crystal	symmetry	system	theory	remark	result	measured
HfIr3	Pm-3m	pressurized to 2 GPa	PET-OMAD-S (machine-learned potential)	-	cell volume per atom 15 Å³/atom	HfIr3 (Pm-3m) at ambient pressure: volume = 15.13 Å³/atom (diffraction)
Ge4PbSi3	R3m	-1.5% equibiaxial strain in (0001)	r²SCAN	-	a 3.978 angstrom; lattice parameter c 40.47 angstrom; theoretical density 5.227 g/cc; mean distance to the closest neighbouring atom 2.427 angstrom; minimum distance from Si to its nearest neighbors 2.372 angstrom; first-shell Si bond distance (max.) 2.427 angstrom	-
Hf2PTe2	C2/m	-	rev-vdW-DF2	-	calculated band gap 0.0 eV	-
molybdenum triboride	R-3m	-	HSE12s	-	cell volume per atom 9 Å³/atom	-
RuCo3Al4	P4/mmm	-	r²SCAN	-	enthalpy of formation -0.6 eV/atom	-
AuCuMgY	F-43m	-	PET-OMat-S (machine-learned potential)	-	G_Hill 9.86 GPa; modulus of elasticity (Hill average) 28.37 GPa; elastic constant C11 94.62 GPa; elastic constant C12 66.88 GPa; elastic constant C44 7.83 GPa; Poisson's ratio (Hill) 0.438	-
Fe3AlNi2	P3m1	-	HISS	-	cell volume per atom 13 Å³/atom	-
ordered In0.5Al0.5BN2	I-4	-	MACE-MPA-0+D3(BJ) (machine-learned potential)	-	enthalpy of formation -0.7 eV/atom	-
Mg3HgS4	P-43m	-2.25% uniaxial strain along [001]	MS0	-	strain energy 1.241 meV atom⁻¹; uniaxial stress (+ tensile, − compressive) -0.706 GPa	-
H2As2ZrO6	P-3m1	-	r2SCAN+D3(BJ)	-	lowest zone-center optical phonon frequency (negative if imaginary) -89.76 cm^-1	-
elemental silver	-	uniaxial [110] strain of +1%	GGA-PBEsol	-	electrical resistivity at 300 K 2 μΩ-cm	unstrained Ag (Fm-3m): resistivity = 1.59 μΩ cm (bulk)
Lu3O7Ta	C2221	at the lattice parameters of La3TaO7	GGA-PBEsol	-	lowest zone-center optical phonon frequency (negative if imaginary) -84.89 cm^-1	-
Sc2ZnSnO6	R3	+1% uniaxial strain along [0001]	r²SCAN	-	cell volume per atom 12 Å³/atom	-
ordered Mg0.75Zn0.25Se0.75Te0.25	Pm	at the lattice parameters of Cd3ZnSe3Te	r²SCAN	-	calculated band gap 2.3 eV	-
Ba3STe2	P-3m1	-	DFT-LDA	-	bulk modulus B 39 GPa	-
HfZr5N6	P4/mmm	-	GGA-PBEsol	-	elastic constant C33 591.4 GPa; elastic constant C44 127.5 GPa; Poisson's ratio (Hill) 0.248; polycrystalline P-wave velocity 7.614 km s⁻¹; polycrystalline transverse sound velocity 4.405 km s⁻¹; Debye temperature Θ_D from the average sound velocity 640.8 K	-
ordered Sn0.6Ge0.4	Imm2	pressurized to 1 GPa	PET-OMat-S (machine-learned potential)	-	cell volume per atom 31 Å³/atom	-
ordered Cd0.8Zn0.2Se	I-4m2	-	GGA-PBEsol	-	enthalpy of formation -0.6 eV/atom	-
CaGaMgSr	F-43m	-	HSEsol	-	density of electronic states g(E) within roughly 0.2 eV on either side of the Fermi level 0.460 states/eV per atom; ⟨v_F⟩ 6.974 10⁵ m/s; G_Hill 20.08 GPa; modulus of elasticity (Hill average) 49.18 GPa; elastic constant C11 43.53 GPa; elastic constant C12 22.87 GPa	-
SrIr3B2	P6/mmm	-	DFT-LDA	without LO-TO splitting	top zone-centre optical mode 659 cm^-1	-
ZrAu6Al	P4/mmm	-	HSE	doubtful: it includes the strain energy of another functional's geometry	enthalpy of formation -0.2 eV/atom	-
IrWO5	Amm2	-	HSE	-	cell volume per atom 13 Å³/atom	-
CdMoN2	P63/mmc	-	GGA-PBEsol	-	density of electronic states g(E) within roughly 0.2 eV on either side of the Fermi level 0.130 states/eV per atom	-
PtRu4Ti	F-43m	-	SCAN+rVV10	-	cell volume per atom 15 Å³/atom	-
AlLuO8Ta2	Cmmm	at the lattice parameters of ScAlTa2O8	PBEsol0	-	calculated E_g^dir 4.807 eV	-
BaIrO6Pd	P312	-1.6% equibiaxial strain in (0001)	r²SCAN	-	calculated band gap 0.4 eV	-
SrCa3Pb6Ga2	R3m	-	r²SCAN	-	lowest zone-center optical phonon frequency (negative if imaginary) -31.20 cm^-1	-
InSb2ScTe6	Imm2	-	r²SCAN	doubtful	density of electronic states g(E) within roughly 0.2 eV on either side of the Fermi level 0.346 states/eV per atom	-
ordered MgLaAgSi1.5Ge0.5	C2	-	SevenNet-0 (machine-learned potential)	-	cell volume per atom 21 Å³/atom	-
In3Pt2	C2/m	-	r²SCAN	-	cell volume per atom 20 Å³/atom	-
AgInMg2Se4	I-42m	pressurized to 1 GPa	r²SCAN	-	relative volume variation -1.901 %	-
Zn5InTe	P4/mmm	-	r²SCAN	-	cell volume per atom 19 Å³/atom	-